Calculated properties

Formula	Space group	Method	Result	experiment
diiron nitride (Fe2N)	Pnnm	r²SCAN	largest atomic moment 2.60 μB; magnetisation 0.00 T; size of the spin polarisation at Fermi level 0.0 %; lead of parallel spins over the best other order -27 meV per magnetic atom	Fe2N (Pbcn): ordered moment 0.06 μB (for Fe, average moment per Fe); Fe2N (ζ, Pbcn): saturation moment per atom 0.033 μB (0 K)
Cd1 In4 Lu2 Sn1	I4/mmm	r2SCAN+rVV10, from the optical spectrum	plasma energy of the free electrons 5.49 eV	-
Bi2 Br1 I1	C2/m	r2SCAN+rVV10	density 7.10 g/cm³; energy above competing phases 8 meV/atom; cohesive energy 2.44 eV/atom	-
Cd1 Pt1 Sb1	F-43m	r²SCAN	magnetic moment 0.00 μB per atom	-
Cu2 Rb2 Se4 Si1	C222	r2SCAN+rVV10	density 4.63 g/cm³; energy above competing phases 55 meV/atom; cohesive energy 3.60 eV/atom	-
Ca1 Os2 Si2	I4/mmm	GGA-PBEsol	resistivity at 300 K of a square wire 8 nm wide 27.8 μΩ cm	-
H3 Mo1 Ti1	P4/nmm	r²SCAN	energy above competing phases 16 meV/atom; states at Fermi level 0.37 per eV per atom	-
Ag1 P1 Si1	R3m	r2SCAN+rVV10	formation energy -0.04 eV per atom	-